{"compound": "NbWN2Br2", "space_group": "Cm", "method": "vdW-DF", "atomic volume [Å3/atom]": 19}
{"compound": "MnCoNi6", "space_group": "P4/mmm", "system": "+1.5% biaxial strain in the (001) plane", "method": "DFT (PBE)", "atomic volume [Å3/atom]": 11}
{"compound": "1T-SnSSe", "method": "optB88-vdW", "atomic volume [Å3/atom]": 25}
{"compound": "SiCl3", "space_group": "C2/m", "method": "r2SCAN+D3(BJ)", "atomic volume [Å3/atom]": 28}
{"compound": "CaZnO2", "space_group": "P3m1", "method": "MACE-MPA-0 (machine-learned potential)", "atomic volume [Å3/atom]": 15}
{"compound": "W3Ge2Si4", "space_group": "Fmm2", "method": "DFT (PBEsol)", "atomic volume [Å3/atom]": 14}
{"compound": "Sc3InYN5", "space_group": "R3m", "method": "DFT (PBE)", "atomic volume [Å3/atom]": 12}
{"compound": "In3Ga2PAs4", "space_group": "Imm2", "method": "DFT-LDA", "atomic volume [Å3/atom]": 25}
{"compound": "Nb2Mo2SSe7", "space_group": "P3m1", "system": "+0.8% uniaxial strain along [1-100]", "method": "PBE+D3(BJ)", "atomic volume [Å3/atom]": 20}
{"compound": "ordered PbSe0.5Te0.5", "space_group": "P-4m2", "method": "PBE+D3", "atomic volume [Å3/atom]": 44}
{"compound": "ordered In0.5Ga0.5Sb", "space_group": "P3m1", "method": "DFT (PBE)", "atomic volume [Å3/atom]": 33}
{"compound": "cubic boron arsenide", "space_group": "F-43m", "method": "DFT-LDA", "atomic volume [Å3/atom]": 13, "measured": "volume 13.63 Å³/atom (diffraction)"}
{"compound": "TlScF4", "space_group": "P4/mmm", "system": "+2% uniaxial strain along [001]", "method": "DFT-LDA", "atomic volume [Å3/atom]": 17}
{"compound": "CuSn", "space_group": "Pm-3m", "method": "r2SCAN meta-GGA", "atomic volume [Å3/atom]": 18, "measured": "CuSn (P63/mmc): volume 19.33 Å³/atom (diffraction)"}
{"compound": "MnCoV4O8", "space_group": "I-4", "method": "PBE+U", "atomic volume [Å3/atom]": 11}
{"compound": "NiCoAl", "space_group": "F-43m", "system": "-0.75% biaxial strain in the (001) plane", "method": "PET-OMat-S (machine-learned potential)", "atomic volume [Å3/atom]": 14}